First-principles data

DFT (PBEsol) run on intermetallic MnNi (space group Cmmm) (remark: doubtful) finished: longitudinal speed of sound in a polycrystal = 5.953 km/s, transverse speed of sound in a polycrystal = 3.416 km/s, elastic Debye temperature = 506.6 K; vs experiment: MnNi (L1_0, P4/mmm): Debye temperature = 422 K (calorimetric, low-temperature specific heat)
r2SCAN meta-GGA run on NpF₃ (neptunium trifluoride) (space group P6₃/mmc) finished: largest spin moment on one atom = 3.965 μB
MACE-MPA-0+D3(BJ) (machine-learned potential) run on C₅H₃Cl₂HgI₂As (space group C2/c) finished: lowest optical phonon at the zone centre (negative if imaginary) = 12.67 cm⁻¹
optB86b-vdW run on intermetallic Fe₂Rh₅Pt (space group I4/mmm), +3% biaxial strain in the (001) plane finished: density of states within about 0.2 eV of the Fermi level = 1.000 states/eV per atom, spin polarisation near the Fermi level = 16.83 %, largest spin moment on one atom = 3.081 μB
WC run on intermetallic Cr₂Ga (space group I4/mcm) finished: reflectance at 589 nm = 61.03 %, refractive index at 589 nm = 4.027, extinction coefficient at 589 nm = 4.008, refractive index at 193 nm = 2.171, extinction coefficient at 193 nm = 2.241
r2SCAN meta-GGA run on V5Ir (space group Cmmm), +1.5% biaxial strain in the (100) plane finished: density of states within about 0.2 eV of the Fermi level = 0.800 states/eV per atom, mean in-plane stress, positive in tension = 4.033 GPa
PET-MAD-S 1.6 (machine-learned potential) run on barium aluminum copper sulfide (BaAlCuS₃) (space group Cmcm) finished: lowest optical phonon at the zone centre (negative if imaginary) = 56.82 cm⁻¹
rev-vdW-DF2 run on TaSe2 (space group P-6m2), +4.5% biaxial strain in the (0001) plane finished: volume = 23.3 Å³/atom; vs experiment: unstrained TaSe2 (P63/mmc): volume = 21.75 Å³/atom (diffraction)
PET-OMat-S (machine-learned potential) run on intermetallic La₂FeIr₄Sn₃ (space group P4̄m2) (remark: without LO-TO splitting) finished: highest zone-center phonon frequency = 218 cm-1
DFT (PBEsol) run on intermetallic Co₂Al₅ (space group P6₃/mmc), -0.8% biaxial strain in the (11-20) plane finished: density of states within about 0.4 eV of the Fermi level = 0.284 states/eV per atom, energy relative to the unstrained cell = 1.557 meV/atom, mean in-plane stress, positive in tension = -2.289 GPa
HSE06+D3 run on As₂S₃ (arsenic trisulfide) (space group P1̄), +1.5% uniaxial strain along [010], other dimensions held finished: mean distance to the nearest neighbour = 2.252 Å, shortest distance from S to its first shell of neighbours = 2.246 Å, longest distance from S to its first shell of neighbours = 2.264 Å
DFT (PBEsol) run on vanadium titanium carbide (V₄TiC₅) (space group R3̄m), +2% biaxial strain in the (0001) plane finished: volume = 9.2 Å³/atom
DFT (PBEsol) run on hafnium selenide (Hf₅Se₄) (space group I4/m), on the lattice of Ti5Se4 finished: calculated band gap = 0.00 eV
vdW-DF-cx run on SrO₂ (strontium peroxide) (space group C2/c) (remark: doubtful: the differences between the cells may be largely numerical noise or rounding) finished: hole mass (harmonic mean over directions) = 1.742 m_e
HSE06+D3(BJ) run on InSbSe4 (space group P-1) (remark: doubtful: it includes the strain energy of another functional's geometry) finished: formation energy = -0.24 eV/atom
DFT-LDA run on scandium titanium indium oxide (Sc₂TiInO₆) (space group R3) (remark: doubtful: the smearing may have much effect on the result) finished: density of states within about 0.2 eV of the Fermi level = 0.509 states/eV per atom, spin polarisation near the Fermi level = 56.78 %, largest spin moment on one atom = 0.486 μB
r2SCAN meta-GGA run on intermetallic NiAu₂Sn₄ (space group R3̄m) finished: density of states within about 0.2 eV of the Fermi level = 0.427 states/eV per atom
MACE-MPA-0 (machine-learned potential) run on intermetallic Zr₂MoAu (space group P4/mmm) finished: elastic constant C44 = 41.77 GPa, Poisson's ratio (Hill average) = 0.337, longitudinal speed of sound in a polycrystal = 4.305 km/s, transverse speed of sound in a polycrystal = 2.136 km/s, elastic Debye temperature = 266.4 K
GFN1-xTB (tight binding) run on intermetallic Nb₈Mn (space group I4/mmm) finished: shear modulus (Hill average) = 39.66 GPa, Young's modulus (Hill average) = 105.0 GPa, elastic constant C11 = 136.7 GPa, elastic constant C12 = 77.12 GPa, elastic constant C13 = 81.02 GPa, elastic constant C33 = 139.3 GPa
MACE-MPA-0 (machine-learned potential) run on TiIrCoRu (space group F-43m) finished: formation energy = -0.11 eV/atom
DFT (PBEsol) run on intermetallic Fe₃Pd₅ (space group P4/mmm), -2.4% uniaxial strain along [100] finished: volume = 13.4 Å³/atom
HSE06 hybrid DFT run on MoCr4In (space group F-43m), on the lattice of MoCr4Al finished: density of states within about 0.2 eV of the Fermi level = 0.400 states/eV per atom, shear modulus (Hill average) = 123.0 GPa, Young's modulus (Hill average) = 325.8 GPa, elastic constant C11 = 442.9 GPa, elastic constant C12 = 242.2 GPa, elastic constant C44 = 140.9 GPa
HSE06+D3(BJ) run on InNbS3 (space group P21/m), -1% biaxial strain in the (100) plane finished: calculated band gap = 0.00 eV
SevenNet-0 (machine-learned potential) run on CuPbSrO₂F₂ (space group Cmcm) finished: shear modulus (Hill average) = 33.64 GPa, Young's modulus (Hill average) = 88.78 GPa, Poisson's ratio (Hill average) = 0.320, longitudinal speed of sound in a polycrystal = 4.359 km/s, transverse speed of sound in a polycrystal = 2.244 km/s, elastic Debye temperature = 301.9 K
SevenNet-0 (machine-learned potential) run on strontium iron platinum oxide (Sr₂FePtO₆) (space group R3̄) (remark: without LO-TO splitting) finished: highest zone-center phonon frequency = 658 cm-1
r2SCAN+rVV10 run on Pb2CdI6 (space group P-31m) (remark: doubtful) finished: mean electron effective mass = 0.60 m_e
r2SCAN meta-GGA run on HgLaSbS (space group R3̄m), -3.6% biaxial strain in the (0001) plane finished: energy relative to the unstrained cell = 30.11 meV/atom, mean in-plane stress, positive in tension = -4.687 GPa
DFT (PBEsol) run on La4AgS7 (space group C2/m) finished: density of states within about 0.4 eV of the Fermi level = 0.059 states/eV per atom
PBEsol+U run on HoPo (space group I4/mmm) finished: net magnetic moment = 0.00 μB/atom
HSE06 hybrid DFT run on magnesium mercury zinc telluride (MgHg₂Zn₂Te₅) (space group R3m), R3m order with 21% unlike pairs (remark: doubtful: it includes the strain energy of another functional's geometry) finished: energy relative to the R3m order with 43% unlike pairs = -0.294 meV/atom
HLE16 run on rubidium magnesium cadmium fluoride (Rb₂MgCdF₆) (space group Fm3̄m), +2% biaxial strain in the (001) plane finished: mean electron effective mass = 0.83 m_e
r2SCAN meta-GGA run on TaNb5Ir2 (space group P-4m2) finished: volume = 17.1 Å³/atom